DFT results

Compound  Space group  Case  Functional  Remark  Result  measured
Zr3GeO8  I-42m  -  DFT (r2SCAN)  -  pressure coefficient of the highest zone-center phonon frequency 3.24 cm⁻¹ per GPa; mode Grüneisen parameter of the highest-frequency zone-center phonon 0.92; pressure coefficient of the highest-frequency Raman mode 3.24 cm⁻¹ per GPa; γ_min for Γ-point modes with ω > 50 cm⁻¹ -0.07; bulk modulus B under hydrostatic conditions 217 GPa  -
LuInO3  P63cm  -  DFT (r2SCAN)  -  r2SCAN electronic dielectric constant 4.16  -
Rb2Ba(CO3)2  R-3m  element: O, hole: whole  r2SCAN, with a whole hole  -  energy of the first inflection in the oxygen K-edge XANES in the full core-hole (FCH) approximation 533.2 eV; energy of the first absorption maximum at the oxygen K edge in the full-core-hole (FCH) approximation 533.6 eV; cross-section σ at the first oxygen K-edge NEXAFS peak with a full 1s hole 1.170 Mb; energy of the strongest O K-edge peak (full core hole) 539.9 eV  -
CuZn3InS5  C2221  -  DD-r2SCANH with spin-orbit coupling  -  bandgap difference (lowest direct − fundamental, DD-r2SCANH) 0.00 eV  -
Ba2MnS3  Pnma  -  r2SCAN+rVV10  -  enthalpy of formation -2.0 eV/atom  -
TlAlTe2  I4/mcm  -  r2SCAN+rVV10  -  shear elastic modulus 17 GPa; modulus of elasticity in tension 43 GPa  -
orthorhombic perovskite yttrium scandate  -  temperature: 300  Boltzmann equation in PET-MAD, on a structure that the potential relaxed and DFT didn't  -  direction-averaged lattice thermal conductivity at room temperature from the phonon BTE with a machine-learning interatomic potential 4.52 W m⁻¹ K⁻¹; phonon thermal conductivity in the direction of highest conductivity at room temperature from Boltzmann transport calculations with an ML potential 5.02 W m⁻¹ K⁻¹; smallest principal value of the MLIP-based BTE lattice thermal conductivity tensor at room temperature 3.74 W m⁻¹ K⁻¹; max/min LTC anisotropy at room temperature (MLIP-BTE) 1.34; average isotopically pure lattice thermal conductivity at room temperature (BTE, machine-learning potential) 4.52 W m⁻¹ K⁻¹; average phonon linewidth as a percentage of frequency at room temperature from a BTE calculation with a machine learning potential (MLP) 2.74 %  YScO3 (cubic sesquioxide, Ia-3): thermal conductivity 4.1 W/(m K) (single crystal, undoped)
Sc2TeS2  Immm  -  DFT (r2SCAN)  -  calculated band gap E_g 1.1 eV  -
zinc-blende CoO  F-43m  -  r2SCAN+U  -  bulk elastic modulus 144 GPa  CoO (Fm-3m): bulk modulus 190.5 GPa (powder, high-pressure X-ray diffraction)
Fe3Ga2(PO4)4  P-1  -  r2SCAN+U  -  shear elastic modulus 49 GPa; modulus of elasticity in tension 124 GPa  -
CaSmAl4  F-43m  -  DFT (r2SCAN)  -  clean-limit coherence length (r2SCAN) 1098 nm; r2SCAN London penetration depth λ_L in the clean limit 60 nm; r2SCAN-calculated λ × mean-squared phonon energy 220 meV²; logarithmic average phonon frequency ω_log in r2SCAN 19.0 meV  -
Hf6O2N  P-31m  gap: HSE06, wavelength: 248, period: 100, width: 30, height: 150  an index that was given by hand  with an index that was given by hand  wire-grid extinction ratio (ER) at λ = 248 nm 29.7 dB; WGP transmittance at 248 nm 44 %; 248 nm refractive index (RI) of the film 2.16; extinction coefficient k of the film at 248 nm 1.76  -
AgGe3Te4  Pm  -  r2SCAN+rVV10  -  shear elastic modulus 18 GPa; modulus of elasticity in tension 48 GPa  -
ordered Ga0.2Al0.8Sb  R3m  -  hybrid DFT (HSE06)  -  enthalpy of formation -0.3 eV/atom  -
Al11S16  P-4m2  (110) slab  DFT (r2SCAN)  -  surface energy per unit area 0.3 J m⁻²  -
Ca2BN  P21/c  temperature: 300  Boltzmann equation in PET-MAD, on a structure that the potential relaxed and DFT didn't  without scattering by electrons; metallic, and in good metals electrons carry most of the heat; the lattice part leaves out scattering by electrons, so may be too high  lattice thermal conductivity κ_b at room temperature from BTE calculations with an ML potential 4.79 W m⁻¹ K⁻¹; κ_L along c at room temperature (MLIP-BTE) 10.07 W m⁻¹ K⁻¹  -
RbLa3Te4  P63/mmc  -  r2SCAN+rVV10  -  shear elastic modulus 19 GPa; modulus of elasticity in tension 48 GPa  -
Li3RhH4  Cmcm  -  hybrid DFT (HSE06)  -  frequency of the highest optical mode at Γ calculated with the HSE06 hybrid functional, neglecting LO–TO splitting 1904 cm^-1; HSE06 integrated intensity of the strongest infrared band 1909 km/mol per formula unit; summed intensity of all IR-active modes per unit volume with the HSE06 hybrid functional 79.73 km/mol per Å³; fraction of the total IR intensity in the strongest line (HSE06) 33 %; strongest IR-active phonon frequency from the HSE06 hybrid functional 1565 cm^-1  -
ordered PbZr0.5Ti0.5O3  P4mm  (001) slab  DFT (r2SCAN)  -  surface energy per unit area 0.7 J m⁻²  -
ThCr2Si2-type BaNi2As2  -  -  r2SCAN+rVV10  -  average volume per atom 20 Å³ per atom  -
Ca3SiO5 (tricalcium silicate)  P63mc  (21-32) slab  DFT (r2SCAN)  perhaps lowered by a distortion  surface energy per unit area 1.4 J m⁻²  -
Cu(NH3)Cl  I213  (211) surface  DFT (r2SCAN)  -  surface energy per unit area 0.1 J m⁻²  -
Ni2In-type CaF2  P63/mmc  (11-23) surface  r2SCAN+rVV10  -  E_vac − E_VBM 7.6 eV  CaF2 (Fm-3m): ionisation energy 11.96 eV (printed as work function, Fermi energy plus half the gap)
Ga2Te3  Cc  -  hybrid DFT (HSE06)  -  calculated E_g^dir 1.54 eV  -
AgInTe2  I-42d  (102) surface  r2SCAN+rVV10  -  surface energy per unit area 0.4 J m⁻²  -
PbNi2V2O8 (lead nickel vanadate)  I41cd  -  r2SCAN+U  -  maximum longitudinal piezoelectric strain coefficient 4.3 pC/N; maximum longitudinal piezoelectric constant e_33 0.72 C/m²; max. clamped-film piezoelectric constant e31,f 0.39 C/m²; hydrostatic charge constant (d_h) 6.3 pC/N; minimum principal strain per unit electric field along the polar axis 2.0 pC/N; maximum shear piezoelectric coefficient 7.8 pC/N  -
SrRhBi2  Cmcm  (010) slab  r2SCAN+rVV10  -  surface energy per unit area 0.6 J m⁻²  -
perovskite MnVO3  Pnma  -  Boltzmann equation in r2SCAN  without scattering by electrons or spins  ratio of maximum to minimum directional lattice thermal conductivity at room temperature from the Boltzmann transport equation with the r2SCAN functional 1.24; κ_lat along the lowest-conductivity axis (T = 300 K, BTE, r²SCAN) 3.78 W m⁻¹ K⁻¹; average κ_L at room temperature (BTE, r2SCAN) 4.27 W m⁻¹ K⁻¹; average lattice thermal conductivity at room temperature for a grain size of 20 nm (r2SCAN) 2.8 W m⁻¹ K⁻¹  -
orthorhombic zirconium(IV) nitride  -  -  r2SCAN+rVV10  -  bulk elastic modulus 211 GPa  Zr3N4 (cubic, I-43d): bulk modulus 224 GPa
CuFe2Nb3O12  P-1  -  r2SCAN+U  -  shear elastic modulus 46 GPa; modulus of elasticity in tension 120 GPa  -
Sr2Ta2O7 (strontium pyrotantalate)  Cmcm  -  hybrid DFT (HSE06)  -  calculated band gap E_g 4.5 eV  band gap 4.6 eV
Y4ZrN5  C2/m  spin-orbit: if heavy  isotropic Eliashberg theory in r2SCAN  -  superconducting T_c within the isotropic approximation to Eliashberg theory 0.0 K  -